Computed values

Compound; Space group; experimental value; Method; Remark; Volume [Å³ per atom]
Th3Si2; P4/mbm; volume = 25.50 Å³/atom (diffraction); B3LYP; -; 26.8
α-Na2B4O7; -; volume = 11.34 Å³/atom (298 K, diffraction); LAK; -; 11.1
X2 phase Y2SiO5; -; volume = 13.83 Å³/atom (diffraction); r2SCAN+D4; -; 13.3
VMoO5; P4/n; volume = 13.30 Å³/atom (diffraction); revPBE+D3; D3 may have made this false; 13.3
A15 V3Ir; -; volume = 13.70 Å³/atom (diffraction); PET-OMATPES (a learned potential that was trained on r2SCAN), at its own relaxed structure and not DFT's; -; 13.5
B3 BeS; -; -; B3LYP; -; 14.7
TmAu2; I4/mmm; volume = 19.69 Å³/atom (diffraction); BEEF-vdW; -; 21.0
CoPt3; Pm-3m; volume = 14.06 Å³/atom (diffraction); HSE06 hybrid DFT; -; 14.6
chalcopyrite ZnSnAs2; -; volume = 25.04 Å³/atom (diffraction); MS2; -; 25.2
PbTaSe2; P-6m2; volume = 23.96 Å³/atom (diffraction); DFT-LDA; -; 23.1
BaIrO3; Pm-3m; volume = 13.79 Å³/atom (diffraction); SCAN; -; 13.0
Bi2I4O13; P212121; volume = 15.62 Å³/atom (163 K, diffraction); HSEsol; -; 15.3
fluorite-type LaH2; Fm-3m; volume = 15.00 Å³/atom (diffraction); HSE06 hybrid DFT; -; 15.0
chalcopyrite AgAlSe2; -; volume = 23.83 Å³/atom (diffraction); r2SCANh; -; 24.6
α-Cd3P2; -; Cd3P2 (Pn-3m): volume = 22.25 Å³/atom (diffraction); r2SCAN+rVV10; -; 23.5
Cs3Cu2I5; Pnma; volume = 42.57 Å³/atom (diffraction); AM05; -; 44.5
AlV4S8; F-43m; -; r2SCAN+D3; -; 17.2
Pd3P2S8; P-3m1; volume = 22.54 Å³/atom (diffraction); MS2; -; 24.2
FeB-type HfSi; -; volume = 16.97 Å³/atom (diffraction); HSEsol; -; 16.6
Lu; P63/mmc; volume = 29.50 Å³/atom (diffraction); r2SCAN+rVV10; -; 28.8
C15 LaRh2; Fd-3m; volume = 18.63 Å³/atom (diffraction); r2SCAN0; -; 18.3
B1 SrO; -; volume = 14.99 Å³/atom (diffraction); PET-OMATPES (a learned potential that was trained on r2SCAN), at its own relaxed structure and not DFT's; -; 17.2
OsO4; C2/c; OsO4 (C2): volume = 16.43 Å³/atom (diffraction); DFT (PBEsol); -; 18.3
skutterudite CoAs3; Im-3; volume = 17.26 Å³/atom (diffraction); rVV10; -; 18.3